Computed values

formula; symmetry; case; functional; remark; computed band gap [eV]; experiment
cubic SZO; Pm3̄m; -; PBEsol; -; 3.24; -
Sc₂PbTiO₆; P4/mmm; lattice fixed to that of Sc₂PbHfO₆; PBE; -; 0.31; -
ordered Ga₀.₅Al₀.₅Sb₀.₂₅As₀.₇₅; P4̄m2; -; HSE06@PBE; -; 1.40; -
Ga2O3; R3m; on the lattice of Al2O3; HSE06; -; 5.05; unstrained Ga2O3 (γ, defect spinel): band gap 5.0 eV
Hf₂SnTe₆; P3̄m1; -; PBE; -; 0.00; -
anti-K2NiF4-type Ba₄As₂O; -; -; HSE06; -; 1.21; -
HfSiCSn; P3m1; -; rVV10; -; 0.00; -
lead tellurite; P2₁/m; under uniaxial strain of +2% in the [010] direction; HSE06@PBE; -; 3.40; -
alpha-cristobalite silicon dioxide; P4₁2₁2; under uniaxial strain of -1.5% in the [001] direction; PW91; -; 5.59; unstrained SiO2 (phase not stated): band gap 9.0 eV (300 K)
GeTiO₄; F4̄3m; lattice fixed to that of GeSiO₄; PBE0; -; 7.75; -
SrO2; I4/mmm; -; GW (G0W0 from PBE); -; 5.07; -
hexagonal boron nitride; -; at 4.5 GPa; LDA; -; 2.89; BN (hexagonal (h-BN), P63/mmc) at ambient pressure: band gap 5.8 eV (reflection)
BaCd₂S₃; Cmmm; lattice fixed to that of SrCd₂S₃; AM05; -; 0.00; -
tetragonal silicon disulfide; I4̄2d; -; GW (G0W0 from PBE); -; 4.27; -
BaNi₂P₂O₈; R3̄; under biaxial strain of +1.5% in the (101̄0) plane, other dimensions fixed; vdW-DF-cx; -; 1.44; -
Rb₂AgTaS₄; Fddd; lattice fixed to that of Cs₂AgTaS₄; HSE06@PBE; -; 3.56; -
SnSi7; P3m1; +1% biaxial strain in the (0001) plane; GFN1-xTB (tight binding); doubtful: the gap is so narrow that the bands may be crossed or inverted; 0.08; -
Rb2SnI6; Fm-3m; -; PBE; doubtful: the gap is so narrow that the bands may be crossed or inverted; 0.11; -
ordered MoSe₀.₅Te₁.₅; -; isolated sheet, +1% uniaxial strain along the shortest lattice vector, other dimensions fixed; HSE06; -; 1.60; -
Cu₂ZnTiS₄; I4̄; -; r2SCAN; -; 0.89; -
6H-zinc sulphide; P6₃mc; under biaxial strain of -4.5% in the (0001) plane, other dimensions fixed; PBE; -; 2.27; unstrained ZnS (6H, P63mc): band gap 3.84 eV
HfSnGe3SiN8; Pm; -; rSCAN; -; 1.83; -
ordered Sr₀.₅Ca₀.₅Al₂Si₂; P2/m; (001) in-plane biaxial strain of -3%; RPBE; -; 0.00; -
KTaS₃; R3m; at 2 GPa; TPSS; -; 0.50; -
tricobalt tetroxide; Fd3̄m; (111) in-plane biaxial strain of +2.4%; PBEsol; -; 0.18; -
ordered Sn₀.₅Ge₀.₅; Imm2; under uniaxial strain of +2.4% in the [010] direction; r2SCAN; -; 0.00; -
TiAlN2; P-4m2; -; LDA; -; 0.00; -
ZrSiC2; Pm; -; PBEsol; -; 0.00; -
manganese dioxide; P4₂nm; -; PBE; -; 0.43; MnO2 (P42/mnm): band gap 0.26 eV (powder)
ordered In₀.₅Ga₀.₅P₀.₅As₀.₅; P4̄m2; (110) in-plane biaxial strain of -2.4%; HSE06@PBE; -; 0.95; -
Cs2TiCl6; Fm-3m; at 4.5 GPa; PBEsol; -; 2.11; Cs2TiCl6 (Fm-3m): optical gap 2.54 eV (film, optical absorption onset)
TaWTe₄; -; isolated sheet, in-plane εxx = εyy = +1.5%; PBEsol; -; 0.00; -